Simulation summary

SevenNet-l3i5 (machine-learned potential) predicts that As1 Ga4 P2 Sb1 (Pmm2) has a volume of 23.5 Å³/atom.

PBEsol gives Cr1 Hf1 N3 Nb1 (P3m1) (remark: not the ground state) a volume of 10.1 Å³/atom.

GFN1-xTB (tight binding) predicts that NbW3S7Se (Cm) has a volume of 17.0 Å³/atom.

PBE predicts that Sc2InGaO6 (R3) has a volume of 11.8 Å³/atom.

Experimentally, unstrained CaAg (Cmcm) has a volume of 27.05 Å³/atom (diffraction). LDA gives CaAg (Cmcm) (+1% biaxial strain in the (001) plane) a volume of 25.1 Å³/atom.

PET-OMat-S+D3(BJ) (machine-learned potential) predicts that Ge1 O4 Si1 (Cmmm) has a volume of 8.7 Å³/atom.

MACE-MPA-0 (machine-learned potential) predicts that Al1 Bi2 O6 Sc1 (P4/mmm) has a volume of 12.4 Å³/atom.

PBEsol gives Hf2 Nb1 O8 Zr1 (Pmm2) (+1% (001) biaxial strain) a volume of 10.9 Å³/atom.

In experiments on CuO (C2/c) at ambient pressure, the volume is 10.13 Å³/atom (diffraction). LDA predicts that copper monoxide (P63/mmc) (under 2 GPa pressure) has a volume of 10.9 Å³/atom.

PET-OMat-S (machine-learned potential) gives Hg1 Na3 (Fm-3m) (under 1.5 GPa pressure) a volume of 26.5 Å³/atom.

PBEsol predicts that As3 Ga1 In2 (I-4m2) (+3% (001) biaxial strain) has a volume of 27.0 Å³/atom.

PBE predicts that C4 Ni1 Sc3 (Immm) has a volume of 11.2 Å³/atom.

MACE-MPA-0 (machine-learned potential) predicts that Mn1 Ni1 P1 (P-62m) has a volume of 11.3 Å³/atom.

RPBE predicts that Ge7 Pb1 (P3m1) has a volume of 26.8 Å³/atom.

PBE gives Sc1 Se2 Tl1 (R-3m) a volume of 26.8 Å³/atom.

PBE gives Bi2 Nd1 Ni2 (P4/nmm) a volume of 22.0 Å³/atom.

In experiments on ZnO (P63mc), the volume is 11.90 Å³/atom (293 K, diffraction). PET-MAD-S 1.6+D3(BJ) (machine-learned potential) predicts that zinc monoxide (F-43m) has a volume of 11.7 Å³/atom.

rev-vdW-DF2 predicts that Hf2TiS3Se3 (Cm) has a volume of 22.4 Å³/atom.

r2SCAN gives Hg4S2SeTe (Pmmm) a volume of 23.7 Å³/atom.

MEAM (force field) predicts that Fe2 Mn1 Ni9 (P4/mmm) (+1% (001) biaxial strain) has a volume of 11.4 Å³/atom.

PBE gives Ag2 Sn3 (P-3m1) (uniaxial strain ε = -3% along [11-20]) a volume of 25.2 Å³/atom.

PBE gives Mg2 O3 Zn1 (P-3m1) (uniaxial strain ε = +2% along [0001]) a volume of 9.9 Å³/atom.

Experimentally, ZnGeN2 (Pna21) at ambient pressure has a volume of 11.40 Å³/atom (diffraction). PET-OMat-S (machine-learned potential) gives zinc germanium dinitride (Ima2) (under 5 GPa pressure) a volume of 13.0 Å³/atom.

PW91 predicts that chalcopyrite magnesium silicon nitride has a volume of 10.8 Å³/atom.